DFT results

We ran GGA-PBEsol on Au2ZnSnSe4 (Ama2) and found that its volumetric mass density is 7.218 g/cm³, its avg. NN distance rNN is 2.486 Å, its lattice constant a is 8.388 Å, its b-axis lattice constant is 8.344 Å and its cell length c is 11.75 Å.

We ran vdW-DF on cotunnite-type SnCl2 (Pnma) and found that its atomic volume is 29.1 A^3/atom. Measurements on it find a volume of 26.49 Å³/atom (diffraction).

When CaLa2FeO6 (R-3) (-0.5% uniaxial strain along [0001]) is calculated with PBE+U, the max. atomic spin moment ms is 3.729 μB.

When fcc Co is calculated with RPBE, the net magnetization is 1.65 μ_B/atom. Measurements on it find a saturation moment per atom of 1.7 μB (close-packed cubic).

When B6N5P (Cm) (+2% biaxial strain in the (010) plane) is calculated with GGA-PBEsol, the electron band mass is 0.45 m_e.

When Ti₂CN (Pmmn) (+1.6% uniaxial strain along [010], other dimensions held) is calculated with r²SCAN, the average DOS within approximately ±0.2 eV of the Fermi level is 0.287 states/eV per atom, the E(ε) − E(0) is 4.118 meV atom⁻¹ and the tension-positive uniaxial stress is 8.557 GPa.

We ran WC on Pb₂TiO₄ (I4/mmm) and found that its theoretical electronic band gap is 1.33 eV.

When ordered Sc₀.₅Al₀.₅N (Pna2₁) (-1.5% biaxial strain in the (100) plane) is calculated with GGA-PBEsol (remark: without LO-TO splitting), the top zone-centre optical mode is 744 cm-1.

We ran r²SCAN on FeNi2TeO6 (R3) and found that its net magnetization is 0.41 μ_B/atom.

We ran GGA-PBE on ordered Na₀.₅Li₀.₅TaO₃ (R3) (-4.5% uniaxial strain along [11-20]) and found that its E(ε) − E(0) is 14.61 meV atom⁻¹ and its tension-positive uniaxial stress is -8.600 GPa.

We ran GGA-PBE on TbCoGa₃ (Pm-3m) and found that its atomic volume is 17.0 A^3/atom.

When PbSnAsBi (R3m) is calculated with PET-MAD-S 1.6 (machine-learned potential) (remark: without LO-TO splitting), the top zone-centre optical mode is 166 cm-1.

We ran PET-OMat-S (machine-learned potential) on TiCo (Pm-3m) (remark: without LO-TO splitting) and found that its top zone-centre optical mode is 219 cm-1.

We ran GGA-PBEsol on Ba₂CaTi₃O₉ (Cmmm) and found that its atomic volume is 12.1 A^3/atom.

When TaNbO5 (I4mm) is calculated with LDA+U, the theoretical electronic band gap is 1.10 eV.

When AuZn₃ (Pm-3m) is calculated with GGA-PBEsol, the volumetric mass density is 11.16 g/cm³, the avg. NN distance rNN is 2.745 Å, the lattice constant a is 3.882 Å and the mean distance d_avg of the 12 nearest atoms from the Zn site is 2.745 Å.

When CoCuAl (P3m1) is calculated with GGA-PBEsol, the lattice constant a is 2.630 Å, the cell length c is 5.991 Å, the volumetric mass density is 6.915 g/cm³ and the avg. NN distance rNN is 2.460 Å.

When MoTaS₂Se₂ (P-6m2) is calculated with GGA-PBE (remark: doubtful: it includes the strain energy of another functional's geometry), the heat of formation is -0.80 eV/atom.

We ran AM05 on Li₂Sn₅ (P4/mbm) (remark: doubtful: the k-mesh, or the interpolation on it, may be too coarse) and found that its average DOS within approximately ±0.4 eV of the Fermi level is 0.333 states/eV per atom.

We ran PBE+D2 on TiO₂ (Fd-3m) and found that its atomic volume is 24.5 A^3/atom. In the lab, TiO2 (P42/mnm) shows a volume of 10.41 Å³/atom (diffraction).

When TaNbVSi₆ (P2) is calculated with PET-OMat-S (machine-learned potential), the wavenumber of the lowest-lying optical phonon at the Brillouin zone centre (negative if imaginary) is 132.2 cm-1.

When chalcopyrite-type LiPN₂ is calculated with GGA-PBE, the electron band mass is 0.46 m_e.

When ZrTe₂ (P-3m1) (on the lattice of TiTe2) is calculated with PBE+D3(BJ), the avg. NN distance rNN is 2.838 Å and the mean distance d_avg of the 6 nearest atoms from the Zr site is 2.838 Å.

We ran GGA-PBE on HfSi₃O₈ (Immm) and found that its heat of formation is -2.69 eV/atom.